Simulation summary

DFT (PBEsol) predicts that InGaAl2P4 in No. 8 (biaxial ε∥ = -1.5%, (001) plane) has a theoretical band gap of 1.20 eV.
r2SCANh predicts that SrCaPb2O6 in I-42m has a theoretical band gap of 1.13 eV.
B3LYP gives ordered Mg0.5Zn0.5Te in No. 115 a theoretical band gap of 2.86 eV.
hybrid DFT (HSE06) predicts that ScAl5N6 in P3m1 has a theoretical band gap of 4.34 eV.
hybrid DFT (HSE06) gives ScAs in No. 225 (in the unit cell of ScSb) a theoretical band gap of 0.00 eV.
LDA+U gives BiFeO3 in No. 161 (biaxial ε∥ = +0.5%, (0001) plane) (remark: not the ground state) a theoretical band gap of 0.64 eV.
optB88-vdW gives NaLiCrO4 in Cmcm (+2.25% shear strain between [001] and [100]) a theoretical band gap of 2.53 eV.
GFN1-xTB (tight binding) predicts that TaMo3S8 in P-6m2 (-0.5% biaxial strain in the (0001) plane) (remark: doubtful: it relaxed to a cell whose proportions differ from the given one's by over 8%) has a theoretical band gap of 0.00 eV.
DFT (PBEsol) predicts that GeSiO4 in P21 (at 12 GPa) has a theoretical band gap of 3.95 eV.
HSE06+D4 predicts that beta-NaFeO2-type MgSiN2 (biaxial ε∥ = +1%, (010) plane) has a theoretical band gap of 5.39 eV. In the lab, unstrained MgSiN2 (wurtzite-type superstructure, orthorhombic, Pna21) shows a band gap of 5.6 eV (powder, X-ray absorption and emission spectroscopy).
AM05 predicts that BaSrO2 in R-3m (-3.6% biaxial strain in the (11-20) plane) has a theoretical band gap of 2.30 eV.
DFT (PBEsol) predicts that NbSi3C2Ge2 in No. 156 (at 15 gigapascals) has a theoretical band gap of 0.00 eV.
hybrid DFT (HSE06) predicts that CdMgAsCl in No. 156 has a theoretical band gap of 0.36 eV.
DFT (PBEsol) predicts that RuSn2 in No. 140 (at 15 gigapascals) has a theoretical band gap of 0.00 eV.
DFT (PBE) gives YNbO4 in No. 4 a theoretical band gap of 2.59 eV. Measurements on YNbO4 (C2/c) find a band gap of 4.1 eV.
PBE0+D3(BJ) gives MgZn3O4 in P3m1 a theoretical band gap of 3.53 eV. When Mg0.25Zn0.75O (alloy, wurtzite, P63mc) is measured, the band gap is 3.8 eV (film, 300 K, optical absorption).
GW (G0W0@PBE) predicts that LiGaGe-type LiZnSb has a theoretical band gap of 0.77 eV.
DFT (PBE) predicts that CaNb2O6 in No. 136 has a theoretical band gap of 2.06 eV.
HSEsol predicts that ordered AlP0.6As0.4 in No. 119 has a theoretical band gap of 2.05 eV.
vdW-DF-cx predicts that GaVCSn in P3m1 has a theoretical band gap of 0.00 eV.
WC predicts that NaSc2LiO4 in No. 12 has a theoretical band gap of 4.01 eV.
HSEsol predicts that GePtS2Se2 in No. 10 has a theoretical band gap of 0.74 eV.
hybrid DFT (HSE06) predicts that BaSrTi2O6 in No. 38 has a theoretical band gap of 3.49 eV. In the lab, BaSrTi2O6 (alloy, Pm-3m) shows a band gap of 3.46 eV (film, optical absorption edge).
DFT (PBEsol) gives NiCu7 in C2/m (+2.4% biaxial strain in the (001) plane, other dimensions held) a theoretical band gap of 0.00 eV.
rev-vdW-DF2 predicts that Sn4S3Se5 in P3m1 has a theoretical band gap of 0.00 eV.
DFT-LDA gives CdI2-type SnSe2 (sheared by +2.25% between the [11-20] and [1-100] axes) (remark: doubtful: the gap is so narrow that the bands may be crossed or inverted) a theoretical band gap of 0.10 eV. In experiments on unstrained SnSe2 (P-3m1), the band gap is 1.02 eV.
rSCAN predicts that gahnite (ZnAl2O4) (biaxial ε∥ = -2.4%, (001) plane) has a theoretical band gap of 4.92 eV.
DFT (PBE) gives NbSi5C6 in P3m1 (+1.6% biaxial strain in the (0001) plane, other dimensions held) a theoretical band gap of 0.00 eV.
DFT (r2SCAN) predicts that Te2V2O9 in No. 43 has a theoretical band gap of 2.32 eV. In experiments on Te2V2O9 (Fdd2), the band gap is 2.0 eV (single crystal, absorption edge).
HSE06@PBE gives ordered Sn0.5Si0.5O2 in No. 47 (at 5 gigapascals) a theoretical band gap of 3.98 eV.
DFT (PBEsol) gives TiSi in Cmmm (+0.5% biaxial strain in the (010) plane) a theoretical band gap of 0.00 eV. Measurements on unstrained TiSi (Pnma) find a band gap of 0 eV (metallic, no gap).
rev-vdW-DF2 gives GeSb2Se2Te2 in No. 44 a theoretical band gap of 0.00 eV.